At the WC level, PbGeO4 (space group P2_1/c, monoclinic) shows a volume of 11.0 Å³ per atom.

At the optB86b-vdW level, SnS (stannous sulfide) (space group Pnma, orthorhombic) (+1.2% uniaxial strain along [001]) shows a volume of 24.4 Å³ per atom. In experiments on unstrained SnS (Pnma), the volume is 24.31 Å³/atom (diffraction).

According to HSEsol, CdIn2SnN4 (space group I-42m, tetragonal) has a volume of 15.1 Å³ per atom.

At the Stillinger-Weber (force field) level, Zn3SeTe2 (space group P-4m2, tetragonal) shows a volume of 26.5 Å³ per atom.

At the PBEsol level, Ti2VW (space group Fm-3m, cubic) shows a volume of 15.3 Å³ per atom.

According to BLYP, LaMgNi2Ga2 (space group P-3m1, trigonal) (at 6 GPa) has a volume of 17.9 Å³ per atom.

At the PBEsol level, AuAlS2 (space group C2/c, monoclinic) shows a volume of 18.6 Å³ per atom.

According to SCAN+rVV10, PtSn2S3Se3 (space group P3m1) has a volume of 23.1 Å³ per atom.

At the PBEsol level, Au3SnBi2 (space group Fmmm) shows a volume of 24.2 Å³ per atom.

According to PBEsol, ScYN2 (space group Pmmn) has a volume of 12.7 Å³ per atom.

According to PBEsol, TaN (tantalum(III) nitride) (space group I4_1md, tetragonal) (+0.8% biaxial strain in the (001) plane) has a volume of 10.8 Å³ per atom. Measurements on unstrained TaN (P6/mmm) find a volume of 11.28 Å³/atom (diffraction).

According to PET-OMAD-S (machine-learned potential), BaSn2S3 (space group I4/mmm) has a volume of 26.8 Å³ per atom. Experimentally, BaSn2S3 (P21/m) has a volume of 26.70 Å³/atom (diffraction).

At the GFN1-xTB (tight binding) level, GeCSi6 (space group Pm, monoclinic) shows a volume of 19.2 Å³ per atom.

According to PBEsol, CSi7 (space group Pm, monoclinic) has a volume of 17.1 Å³ per atom.

According to r²SCAN, NaTl2InBr4 (space group P2/m, monoclinic) has a volume of 34.5 Å³ per atom.

According to r²SCAN, KLaO2 (space group P6_3/mmc, hexagonal) has a volume of 18.7 Å³ per atom. In the lab, KLaO2 (R-3m) shows a volume of 18.49 Å³/atom (diffraction).

According to r²SCAN, K2Na2Cu4TeSe3 (space group Cm, monoclinic) has a volume of 23.0 Å³ per atom.

At the r²SCAN level, Ca2Co4B4ON (space group Cmmm, orthorhombic) (-2.4% uniaxial strain along [100]) shows a volume of 10.1 Å³ per atom.

According to AM05, LiCoBr4 (space group I-4, tetragonal) has a volume of 31.1 Å³ per atom.

At the AM05 level, CaAg (space group Cmcm, orthorhombic) shows a volume of 26.3 Å³ per atom. As measured, it has a volume of 27.05 Å³/atom (diffraction).

At the PET-MAD-S 1.6 (machine-learned potential) level, BaB2SiO6 (space group R-3, rhombohedral) shows a volume of 11.0 Å³ per atom.

According to PBEsol0, CuBiO2 (space group C2/m, monoclinic) has a volume of 16.8 Å³ per atom.

At the PET-MAD-S 1.6 (machine-learned potential) level, ordered Mg0.8Cd0.2Te (space group R3m, rhombohedral) shows a volume of 34.0 Å³ per atom.

According to PBEsol, Cs2LiTlCl6 (space group Fm-3m, cubic) (+0.5% biaxial strain in the (001) plane) has a volume of 27.7 Å³ per atom.

At the r²SCAN level, YNi4Al (space group Cmmm, orthorhombic) shows a volume of 13.8 Å³ per atom.

According to SevenNet-l3i5 (machine-learned potential), ZnY2ScN (space group P4/mmm, tetragonal) has a volume of 20.3 Å³ per atom.

At the r²SCAN level, WSe3 (space group Im-3) (-1% biaxial strain in the (001) plane) shows a volume of 22.0 Å³ per atom.

According to PBE0, tetragonal barium lead oxide has a volume of 15.5 Å³ per atom. In the lab, BaPbO3 (C2/m) shows a volume of 15.47 Å³/atom (diffraction).

At the HSE06 level, ordered CdS0.75Se0.25 (space group I4/mmm, tetragonal) shows a volume of 21.0 Å³ per atom.

According to GFN1-xTB (tight binding), InGaPAs (space group P3m1) (+0.8% biaxial strain in the (10-10) plane) has a volume of 24.7 Å³ per atom.

At the PBEsol level, Hf2GaSi3 (space group R-3m, rhombohedral) shows a volume of 15.4 Å³ per atom.

According to PET-OMAD-S (machine-learned potential), Pt3Au5 (space group R-3m) has a volume of 16.1 Å³ per atom.